Calculations on YMn2Si2 (yttrium manganese silicide) [Fmmm, No. 69] with HSE06 (remark: doubtful) yield a volume of 18 Å3/atom.
With rigid-ion Morse (force field), we obtain for Mg6TiO8 (magnesium titanium oxide) [Fm-3m, No. 225] (uniaxial strain ∥ [001]: +0.75%) a volume of 10 Å3/atom.
Calculations on WGeSi [P-62m] with HSE06 yield a volume of 15 Å3/atom.
Calculations on ordered Mo0.5W0.5Rh3 [P-6m2, No. 187] with PBEsol yield a volume of 14 Å3/atom.
With PET-OMat-S (machine-learned potential), we obtain for ordered Mg0.75Hg0.25S [Cmmm, No. 65] a volume of 19 Å3/atom.
Calculations on CsLuTe2 (cesium lutetium telluride) [R-3m, No. 166] with LDA yield a volume of 35 Å3/atom.
Calculations on zinc-blende CdSe [F-43m, No. 216] (-2% biaxial strain parallel to (110)) with PET-OMat-S (machine-learned potential) yield a volume of 29 Å3/atom. When unstrained CdSe (P63mc) is measured, the volume is 28.05 Å³/atom (diffraction).
Calculations on W [P6/mmm, No. 191] with GFN1-xTB (tight binding) yield a volume of 18 Å3/atom. In the lab, W (Im-3m) shows a volume of 15.85 Å³/atom (diffraction).
Calculations on NaBeP (sodium beryllium phosphide) [P-6m2, No. 187] with PET-OMAD-S (machine-learned potential) yield a volume of 17 Å3/atom.
With HSE06, we obtain for CuIr3 intermetallic [Cmmm, No. 65] a volume of 14 Å3/atom.
With WC, we obtain for Sc2C (scandium carbide) [P-3m1, No. 164] (-0.5% biaxial strain parallel to (0001)) a volume of 17 Å3/atom.
Calculations on Cd3Zn2Te5 [Imm2] with PBEsol yield a volume of 32 Å3/atom.